Simulation summary

compound	space group	lab value	method	remark	mean atomic volume [Å3/atom]
rhombohedral Ga₄BAs₃Sb₂	#160	-	r²SCAN+SOC	-	23.0
orthorhombic Al₂Pd₅Mg	#69	-	SG4	-	14.5
trigonal Mg₂CaSbAs	#156	-	HSE	-	25.8
NaAg2PS4	I-42m	-	DFT-LDA	-	20.9
tetragonal AgSr₂SbO₆	#87	-	GGA-PBEsol	-	13.3
Rb2LiSb	Cmcm	-	r²SCAN	-	39.6
tetragonal FeCaPN	#129	-	r²SCAN-L	-	13.4
triclinic ZrHfIBr₃Cl₂	#1	-	r²SCAN+D3(BJ)	-	31.2
monoclinic SnGeSeS	#7	-	r²SCAN+rVV10	-	24.2
GeSiO4	P-421m	-	r²SCAN	-	8.5
trigonal TiP₂O₆F₂	#147	-	rVV10	-	13.2
monoclinic Bi₄Sb₂Se₄Te₅	#8	-	DFT-LDA	-	30.1
tetragonal Al₂ScCu₃SiSe₈	#81	-	GGA-PBEsol	-	22.5
monoclinic SnGeTa₂O₆	#5	-	GGA-PBEsol	-	16.1
Li2RaGeTeSe3	Cm	-	PET-MAD-S 1.6 (machine-learned potential)	-	29.0
monoclinic Mg₃Sr₂BaO₆	#5	-	WC	-	15.9
monoclinic ordered LaSi₀.₈₇₅Ge₀.₁₂₅	#8	-	HSE	-	25.8
tetragonal Ni₂CeSi₂	#139	volume 15.60 Å³/atom (diffraction)	GGA-PBEsol	-	15.0
monoclinic GaMgAu₂Y₄	#12	-	GGA-PBEsol	-	23.3
orthorhombic Ni₃Co₂Si₁₀	#71	-	GFN1-xTB (tight binding)	-	14.3
tetragonal Re₄YSi₂	#136	-	PET-MAD-S 1.6 (machine-learned potential)	-	15.8
orthorhombic AlAgZr	#63	-	EAM (force field)	doubtful: it relaxed to a cell whose proportions differ from the given one's by over 8%	19.3
tetragonal Al₄NiRh₃	#123	-	r²SCAN	-	12.9
BaLaS2F	P4/nmm	-	r²SCAN	-	26.2
orthorhombic Si₂CSn	#42	-	PET-OMat-S (machine-learned potential)	-	19.0
tetragonal AlAg₂BO₄	#82	-	HSE	-	10.9
YAgS2	C2	-	r²SCAN+D3(BJ)-ATM	-	21.9
monoclinic GaCs₆BAs₄	#5	-	MS0	-	43.4
orthorhombic CdCaSrP₂	#36	-	GGA-PBEsol	-	24.2
monoclinic NiCoZr₂	#11	-	r²SCAN	-	16.3
monoclinic Zn₂PbCs₂S₄	#12	-	HSE	-	28.2
rhombohedral AlGa₂Ca₄	#166	-	MACE-MPA-0 (machine-learned potential)	-	28.0